Computed values

At the DFT (PBEsol) level, B₅N₂P₂As [I-4m2, #119] (at p = 7.5 GPa) (remark: without LO-TO splitting) shows a highest zone-center phonon of 944 cm-1. According to DFT (PBEsol), BaAg₂Ga₃ [P6/mmm, #191] (remark: without LO-TO splitting) has a highest zone-center phonon of 185 cm-1. According to DFT (r2SCAN), CaScAu₂Ga₂ [P-3m1, #164] (remark: without LO-TO splitting) has a highest zone-center phonon of 222 cm-1. At the DFT (PBEsol) level, TaMoPt₆ [P-6m2, #187] (remark: without LO-TO splitting) shows a highest zone-center phonon of 197 cm-1. According to DFT (PBEsol), LiLaAg₂P₂ [P-3m1, #164] (remark: without LO-TO splitting) has a highest zone-center phonon of 330 cm-1. At the hybrid DFT (HSE06) level, LaSc2AlN4 [Pmmm] (remark: without LO-TO splitting) shows a highest zone-center phonon of 673 cm-1. At the DFT (PBEsol) level, Sr₄Sb₂O [I4mm, #107] (-1.2% (001) biaxial strain) (remark: without LO-TO splitting) shows a highest zone-center phonon of 310 cm-1. According to DFT (PBEsol), Ag₃VTe₄ [P-43m, #215] (remark: without LO-TO splitting) has a highest zone-center phonon of 256 cm-1. According to AM05, Cs₂SeN₂ [R-3m, #166] (remark: without LO-TO splitting) has a highest zone-center phonon of 2092 cm-1. At the DFT (PBEsol) level, Zr₆ZnSn [Pm-3, #200] (remark: without LO-TO splitting) shows a highest zone-center phonon of 245 cm-1. According to DFT (PBEsol), Hf2TiSnC4 [P3m1] (remark: without LO-TO splitting) has a highest zone-center phonon of 732 cm-1. At the hybrid DFT (HSE06) level, YPd₅Sb [P4/mmm, #123] (remark: without LO-TO splitting) shows a highest zone-center phonon of 213 cm-1. At the MACE-MPA-0 (machine-learned potential) level, ZnPt2In [Pmm2] (remark: without LO-TO splitting) shows a highest zone-center phonon of 177 cm-1. At the hybrid DFT (HSE06) level, δ-Al₃Ni₂ (-3% strain along the [11-20] axis, no transverse cell relaxation) (remark: without LO-TO splitting) shows a highest zone-center phonon of 399 cm-1. According to DFT (PBEsol), KNaYScS₄ [P2/m, #10] (remark: without LO-TO splitting) has a highest zone-center phonon of 303 cm-1. When BCl (P42/nmc) at ambient pressure is measured, the highest zone-centre phonon is 1302 cm⁻¹ (Raman and infrared spectroscopy). At the DFT (LDA) level, BCl [P42/nmc] (at 1 GPa) (remark: without LO-TO splitting) shows a highest zone-center phonon of 1406 cm-1. At the rVV10 level, PtSeTe [P-3m1, #164] (remark: without LO-TO splitting) shows a highest zone-center phonon of 189 cm-1. According to PET-MAD-S 1.6 (machine-learned potential), MgWS4 [P2/c] (-4.5% biaxial strain in the (100) plane) (remark: without LO-TO splitting) has a highest zone-center phonon of 474 cm-1. At the DFT (PBEsol) level, Ca₂LaS₃ [P-3m1, #164] (remark: without LO-TO splitting) shows a highest zone-center phonon of 300 cm-1. At the DFT (PBEsol) level, ordered AlP₀.₂Sb₀.₈ [I-4, #82] (remark: without LO-TO splitting) shows a highest zone-center phonon of 390 cm-1. At the PET-MAD-S 1.6 (machine-learned potential) level, ordered In₀.₇₅Al₀.₂₅N [R3m, #160] (remark: without LO-TO splitting) shows a highest zone-center phonon of 763 cm-1. According to MACE-MPA-0 (machine-learned potential), ordered Ba₀.₅Ca₀.₅InAs₀.₅P₀.₅ [C2/m, #12] (cell parameters taken from BaCaAg₂AsP) (remark: without LO-TO splitting) has a highest zone-center phonon of 290 cm-1. At the MACE-MPA-0+D3(BJ) (machine-learned potential) level, Cs₂SrMg₂S₄ [C2/m, #12] (remark: without LO-TO splitting) shows a highest zone-center phonon of 357 cm-1. According to hybrid DFT (HSE06), In₂Te [P-3m1, #164] (remark: without LO-TO splitting) has a highest zone-center phonon of 111 cm-1.